{"compound": "tetragonal Co-Pt compound CoPt₈", "space_group": "I4/mmm, no. 139", "system": "at 15 GPa", "method": "mBEEF", "DOS within ~0.2 eV of EF [states/eV per atom]": 0.991, "spin polarization near the Fermi level [%]": -15.84, "largest on-site spin moment [μ_B]": 2.281}
{"compound": "orthorhombic barium gold silicide (BaAuSi)", "space_group": "Pmma, no. 51", "system": "on the lattice of SrAuSi", "method": "DFT (LDA)", "remark": "doubtful", "DOS within ~0.2 eV of EF [states/eV per atom]": 0.380}
{"compound": "TiMnTe4", "space_group": "P-3m1", "system": "at 0.5 GPa", "method": "DFT-HSE06", "DOS within ~0.2 eV of EF [states/eV per atom]": 0.393, "spin polarization near the Fermi level [%]": 70.85, "largest on-site spin moment [μ_B]": 3.968}
{"compound": "cubic V-Ag-Ni compound V₆AgNi", "space_group": "Pm3̄, no. 200", "method": "DFT-PBEsol", "DOS within ~0.2 eV of EF [states/eV per atom]": 1.517, "Hill-averaged shear modulus GH [GPa]": 83.99, "Young's modulus (Voigt–Reuss–Hill average) [GPa]": 221.2, "C11 [GPa]": 358.2, "C12 [GPa]": 122.7, "C44 [GPa]": 66.79}
{"compound": "trigonal Ba-Mg-Ag-Al compound BaMgAg₂Al₂", "space_group": "P3̄m1, no. 164", "method": "DFT-HSE06", "DOS within ~0.2 eV of EF [states/eV per atom]": 0.392}
{"compound": "cubic hafnium tantalum carbide (HfTa₃C₄)", "space_group": "Pm3̄m, no. 221", "method": "DFT-r2SCAN", "DOS within ~0.2 eV of EF [states/eV per atom]": 0.271}
{"compound": "Ru2PtAl3", "space_group": "Cmmm", "method": "LDA+SOC", "DOS within ~0.2 eV of EF [states/eV per atom]": 0.279}
{"compound": "PdAuIn2", "space_group": "P-3m1", "system": "+1.5% biaxial strain in the (0001) plane", "method": "TPSS", "DOS within ~0.2 eV of EF [states/eV per atom]": 0.412, "average Fermi velocity [10⁵ m/s]": 9.533}
{"compound": "SrGaB2O6", "space_group": "R-3", "system": "+1% biaxial strain in the (0001) plane, other dimensions held", "method": "MVS", "DOS within ~0.2 eV of EF [states/eV per atom]": 0.749}
{"compound": "IrIn6", "space_group": "P4/mmm", "system": "at 4 GPa", "method": "WC+SOC", "remark": "doubtful", "DOS within ~0.2 eV of EF [states/eV per atom]": 0.477}
{"compound": "trigonal ruthenium sesquisilicide (Ru₂Si₃)", "space_group": "P3̄m1, no. 164", "method": "DFT-r2SCAN", "DOS within ~0.2 eV of EF [states/eV per atom]": 0.500, "polarization-averaged intraband plasma energy [eV]": 6.161, "intraband plasma frequency ωp (E ∥ ab) [eV]": 6.538, "bare c-axis plasma frequency ωp,c [eV]": 5.327, "ρ0λ averaged over transport directions [10⁻¹⁶ Ω m²]": 8.796, "product of resistivity and electron mean free path in the ab plane [10⁻¹⁶ Ω m²]": 7.973}
{"compound": "tetragonal Ti-Hg compound Ti₂Hg", "space_group": "I4/mmm, no. 139", "method": "HISS", "DOS within ~0.2 eV of EF [states/eV per atom]": 0.392, "average Fermi velocity [10⁵ m/s]": 3.578}
{"compound": "tetragonal vanadium molybdenum germanide (VMo₅Ge₂)", "space_group": "P4̄m2, no. 115", "method": "r2SCAN+SOC", "DOS within ~0.2 eV of EF [states/eV per atom]": 0.512}
{"compound": "hexagonal titanium zinc arsenide (Ti₆ZnAs₂)", "space_group": "P6̄2m, no. 189", "method": "mBEEF", "DOS within ~0.2 eV of EF [states/eV per atom]": 0.686}
{"compound": "tetragonal perovskite SRO", "space_group": "I4/mcm, no. 140", "method": "AM05", "DOS within ~0.2 eV of EF [states/eV per atom]": 0.551, "spin polarization near the Fermi level [%]": -14.01, "largest on-site spin moment [μ_B]": 1.095, "experiment": "SrRuO3 (Pnma): ordered moment 1.4 μB (for Ru, neutron powder diffraction)"}
{"compound": "cubic Li-Mg-Pt-Sn compound LiMgPtSn", "space_group": "F4̄3m, no. 216", "method": "DFT-HSE06", "DOS within ~0.2 eV of EF [states/eV per atom]": 0.232, "average Fermi velocity [10⁵ m/s]": 11.40}
{"compound": "hexagonal Nb-Au compound Nb₄Au₃", "space_group": "P6/mmm, no. 191", "method": "DFT (LDA)", "remark": "doubtful", "DOS within ~0.2 eV of EF [states/eV per atom]": 0.982}
{"compound": "Cu2RhAl3", "space_group": "Cmmm", "method": "BLYP", "DOS within ~0.2 eV of EF [states/eV per atom]": 0.239}
{"compound": "In4PSb3", "space_group": "R3m", "system": "-4.5% biaxial strain in the (0001) plane", "method": "DFT-PBEsol", "DOS within ~0.2 eV of EF [states/eV per atom]": 0.068, "strain energy per atom [meV/atom]": 41.38, "avg. in-plane stress (+ = tension) [GPa]": -4.791}
{"compound": "tetragonal Zr-Cd-Ga compound ZrCdGa₂", "space_group": "P4/mmm, no. 123", "method": "MS2", "DOS within ~0.2 eV of EF [states/eV per atom]": 0.300, "average Fermi velocity [10⁵ m/s]": 7.725}
{"compound": "cubic lutetium aluminum carbide (Lu₃AlC)", "space_group": "Pm3̄m, no. 221", "system": "on the lattice of Sc3AlC", "method": "SCAN+rVV10", "DOS within ~0.2 eV of EF [states/eV per atom]": 0.185}
{"compound": "ZrNbWPd", "space_group": "Immm", "system": "+2% uniaxial strain along [010]", "method": "OFR2", "DOS within ~0.2 eV of EF [states/eV per atom]": 0.855}
{"compound": "hexagonal Ir-In compound Ir₅In", "space_group": "P6̄2m, no. 189", "method": "DFT (LDA)", "DOS within ~0.2 eV of EF [states/eV per atom]": 0.913}
{"compound": "tetragonal copper indium phosphide (Cu₅InP)", "space_group": "P4/mmm, no. 123", "method": "AM05", "DOS within ~0.2 eV of EF [states/eV per atom]": 0.273}
{"compound": "orthorhombic rhenium palladium platinum oxide (RePd₂PtO₆)", "space_group": "Cmmm, no. 65", "method": "PBEsol+SOC", "DOS within ~0.2 eV of EF [states/eV per atom]": 0.614}
{"compound": "CsCl-type ruthenium aluminide", "method": "DFT-r2SCAN", "DOS within ~0.2 eV of EF [states/eV per atom]": 0.761, "average Fermi velocity [10⁵ m/s]": 5.813}
{"compound": "CrCo2", "space_group": "P63/mmc", "method": "SG4", "DOS within ~0.2 eV of EF [states/eV per atom]": 1.106, "Hill-averaged shear modulus GH [GPa]": 140.9, "Young's modulus (Voigt–Reuss–Hill average) [GPa]": 361.1, "C11 [GPa]": 480.7, "C12 [GPa]": 206.3, "C13 [GPa]": 136.7}
{"compound": "tetragonal Au-Ag-Ni compound Au₃AgNi₂", "space_group": "P4/mmm, no. 123", "method": "PBEsol+SOC", "DOS within ~0.2 eV of EF [states/eV per atom]": 1.130, "largest on-site spin moment [μ_B]": 0.057, "largest absolute orbital contribution to an atom's magnetic moment [μ_B]": 0.005}
{"compound": "orthorhombic Ta-Al-Co compound Ta₂AlCo₅", "space_group": "C222, no. 21", "system": "+2.4% uniaxial strain along [100]", "method": "OFR2", "DOS within ~0.2 eV of EF [states/eV per atom]": 0.809, "spin polarization near the Fermi level [%]": -35.66, "largest on-site spin moment [μ_B]": 1.258}
{"compound": "A15 Nb₃Sb", "system": "at 2 GPa", "method": "DFT (LDA)", "DOS within ~0.2 eV of EF [states/eV per atom]": 0.569}
{"compound": "tetragonal Y-Zn-Ga compound Y₃Zn₂Ga", "space_group": "P4/mmm, no. 123", "method": "TM", "DOS within ~0.2 eV of EF [states/eV per atom]": 0.826}
{"compound": "tetragonal calcium rhodium nickel silicide (CaRhNiSi₂)", "space_group": "I4̄m2, no. 119", "system": "+2.4% uniaxial strain along [110]", "method": "DFT-r2SCAN", "DOS within ~0.2 eV of EF [states/eV per atom]": 0.559, "strain energy per atom [meV/atom]": 3.787, "axial stress under uniaxial loading (tensile positive) [GPa]": 2.872}